First-principles data

Measurements on CoLu2MnO6 (P21/c) find a saturation moment per atom of 0.6 μB (monoclinic double perovskite, ceramic, in a saturating field, 0.5 K, pulsed-field extraction magnetometry). We ran r²SCAN+U on CoLu2MnO6 (space group P21/c, no. 14) and found that its maximum local magnetic moment is 2.72 μB, its net magnetization is 0.66 T and its energy by which FM order is favored over the best competing order is 3 meV per magnetic atom. When CrHO6Si2 (space group C2, no. 5) is calculated with r²SCAN+U, the maximum local magnetic moment is 2.46 μB, the net magnetization is 0.00 T and the energy by which FM order is favored over the best competing order is -1 meV per magnetic atom. We ran r²SCANh on AlCrF6Tl2 (space group I4/mmm, no. 139) and found that its maximum local magnetic moment is 3.46 μB, its net magnetization is 0.00 T and its energy by which FM order is favored over the best competing order is -21 meV per magnetic atom. When BaCo2O6Th (space group P21/m, no. 11) is calculated with r²SCAN+U, the maximum local magnetic moment is 2.85 μB, the net magnetization is 0.00 T and the energy by which FM order is favored over the best competing order is -23 meV per magnetic atom. When Lu2Ru3Si (space group R-3m, no. 166) is calculated with r2SCAN (remark: the magnetic order is undecided), the maximum local magnetic moment is 0.62 μB, the net magnetization is 0.20 T, the abs((N_↑ − N_↓)/(N_↑ + N_↓)) at EF is 28 % and the energy by which FM order is favored over the best competing order is 2.1 meV per magnetic atom. We ran PBE on Cs2TlCrCl6 (space group Fm-3m) and found that its maximum local magnetic moment is 2.68 μB, its net magnetization is 0.00 T and its energy by which FM order is favored over the best competing order is -3 meV per magnetic atom. We ran r2SCAN on CoF6Rb2 (space group I4/mmm, no. 139) and found that its maximum local magnetic moment is 0.81 μB and its net magnetization is 0.08 T. Experiment gives KFeF3 (perovskite, Pm-3m) an ordered moment of 4.4 μB (for Fe, neutron diffraction). We ran r2SCAN on potassium trifluoroferrate(II) (KFeF3) (space group R-3m, no. 166) and found that its maximum local magnetic moment is 3.41 μB, its net magnetization is 0.00 T and its energy by which FM order is favored over the best competing order is -71 meV per magnetic atom. When AuCdHf (space group P-62m, no. 189) is calculated with r2SCAN, the maximum local magnetic moment is 0.20 μB, the net magnetization is 0.08 T, the abs((N_↑ − N_↓)/(N_↑ + N_↓)) at EF is 41 % and the energy by which FM order is favored over the best competing order is 6 meV per magnetic atom. When F7Li2Rh (space group C2/c, no. 15) is calculated with r2SCAN, the maximum local magnetic moment is 0.98 μB, the net magnetization is 0.00 T and the energy by which FM order is favored over the best competing order is -2 meV per magnetic atom. We ran r²SCAN+rVV10 on Heusler Ni2MnGe (space group Fm-3m) and found that its maximum local magnetic moment is 3.65 μB, its net magnetization is 1.06 T, its abs((N_↑ − N_↓)/(N_↑ + N_↓)) at EF is 21 % and its energy by which FM order is favored over the best competing order is 83 meV per magnetic atom. Experiment gives FeF3 (R-3c) a saturation magnetisation of 0.004 T (300 K, weak ferromagnetic moment). Experiment gives FeF3 (pyrochlore, Fd-3m) an ordered moment of 3.32 μB (for Fe, neutron diffraction). We ran r²SCAN+U on FeF3 (space group Im-3) and found that its maximum local magnetic moment is 4.08 μB, its net magnetization is 0.00 T and its energy by which FM order is favored over the best competing order is -147 meV per magnetic atom. We ran r²SCAN+U on KNiO2 (space group I-42d, no. 122) and found that its maximum local magnetic moment is 1.81 μB, its net magnetization is 0.00 T and its energy by which FM order is favored over the best competing order is -175 meV per magnetic atom. We ran r²SCAN+U on O6Rb2TcU (space group Fm-3m, no. 225) and found that its maximum local magnetic moment is 1.61 μB, its net magnetization is 0.00 T and its energy by which FM order is favored over the best competing order is -38.4 meV per magnetic atom. When dirubidium uranium hexafluoride (Rb2UF6) (space group Cmcm, no. 63) is calculated with r2SCAN (remark: the magnetic order is undecided), the maximum local magnetic moment is 1.66 μB and the net magnetization is 0.15 T. We ran r2SCAN on CoMnRhZr (space group F-43m, no. 216) and found that its maximum local magnetic moment is 3.88 μB, its net magnetization is 0.98 T, its abs((N_↑ − N_↓)/(N_↑ + N_↓)) at EF is 60 % and its energy by which FM order is favored over the best competing order is 96.8 meV per magnetic atom. When Sc2Ti2PtB5 (space group Cmcm) is calculated with r2SCAN (remark: the magnetic order is undecided), the maximum local magnetic moment is 0.43 μB, the net magnetization is 0.10 T, the abs((N_↑ − N_↓)/(N_↑ + N_↓)) at EF is 1 % and the energy by which FM order is favored over the best competing order is 0.0 meV per magnetic atom. We ran r²SCAN+U+rVV10 on I4MnTi (space group P2/m, no. 10) (remark: the magnetic order is undecided) and found that its maximum local magnetic moment is 4.61 μB, its net magnetization is 0.00 T and its energy by which FM order is favored over the best competing order is -4 meV per magnetic atom. We ran r2SCAN on B4Be2Ti5 (space group P-4m2, no. 115) (remark: the magnetic order is undecided) and found that its maximum local magnetic moment is 0.33 μB, its net magnetization is 0.03 T, its abs((N_↑ − N_↓)/(N_↑ + N_↓)) at EF is 5 % and its energy by which FM order is favored over the best competing order is 0.0 meV per magnetic atom. We ran r2SCAN on MnO5Sr4 (space group Cmcm, no. 63) and found that its maximum local magnetic moment is 3.03 μB, its net magnetization is 0.00 T, its abs((N_↑ − N_↓)/(N_↑ + N_↓)) at EF is 0.0 % and its energy by which FM order is favored over the best competing order is -40 meV per magnetic atom. We ran r²SCAN+U on C2CuMnO6 (space group P-1, no. 2) and found that its maximum local magnetic moment is 4.22 μB, its net magnetization is 0.00 T and its energy by which FM order is favored over the best competing order is -28 meV per magnetic atom. When BaCrO3 (space group P63/mmc, no. 194) is calculated with r²SCAN+U, the maximum local magnetic moment is 1.74 μB, the net magnetization is 0.34 T, the abs((N_↑ − N_↓)/(N_↑ + N_↓)) at EF is 100 % and the energy by which FM order is favored over the best competing order is 5 meV per magnetic atom. When Cu2KO2 (space group Cmcm, no. 63) is calculated with r2SCAN (remark: the magnetic order is undecided), the maximum local magnetic moment is 0.58 μB, the net magnetization is 0.00 T and the energy by which FM order is favored over the best competing order is 0.0 meV per magnetic atom. When Bi2Mn2Se5 (space group R-3m, no. 166) is calculated with r2SCAN, the maximum local magnetic moment is 4.18 μB, the net magnetization is 0.00 T and the energy by which FM order is favored over the best competing order is -256 meV per magnetic atom. We ran r2SCAN on AgCrFe3Se5 (space group Cm, no. 8) and found that its maximum local magnetic moment is 3.21 μB, its net magnetization is 0.00 T, its abs((N_↑ − N_↓)/(N_↑ + N_↓)) at EF is 0.0 % and its energy by which FM order is favored over the best competing order is -145.9 meV per magnetic atom. We ran r2SCAN on Cu2F6K (space group I41/amd, no. 141) and found that its maximum local magnetic moment is 0.98 μB, its net magnetization is 0.00 T, its abs((N_↑ − N_↓)/(N_↑ + N_↓)) at EF is 0.0 % and its energy by which FM order is favored over the best competing order is -42 meV per magnetic atom. When As4CeMg5 (space group P-3m1, no. 164) is calculated with r2SCAN, the maximum local magnetic moment is 1.07 μB and the abs((N_↑ − N_↓)/(N_↑ + N_↓)) at EF is 0.0 %. We ran r²SCAN+U on I5Mn4Sb (space group P-1, no. 2) and found that its maximum local magnetic moment is 4.47 μB, its net magnetization is 0.00 T and its energy by which FM order is favored over the best competing order is -108 meV per magnetic atom. When NaYCu2O4 (space group P4/mmm) is calculated with r²SCAN+rVV10, the maximum local magnetic moment is 0.48 μB, the net magnetization is 0.00 T and the energy by which FM order is favored over the best competing order is -41.3 meV per magnetic atom. As measured, Li0.5Fe0.5Cr2O4 (alloy, F-43m) has a saturation moment per atom of 0.014 μB. We ran r²SCAN+U on LiFeCr4O8 (space group F-43m) (remark: the magnetic order is undecided) and found that its maximum local magnetic moment is 3.80 μB, its net magnetization is 0.08 T and its energy by which FM order is favored over the best competing order is -90 meV per magnetic atom. When MnO(OH) (space group Cm) is calculated with r2SCAN, the maximum local magnetic moment is 3.21 μB, the net magnetization is 0.00 T and the energy by which FM order is favored over the best competing order is -56 meV per magnetic atom. We ran r²SCAN+U on BFeMnO4 (space group Pnma, no. 62) and found that its maximum local magnetic moment is 4.13 μB, its net magnetization is 0.00 T and its energy by which FM order is favored over the best competing order is -80 meV per magnetic atom.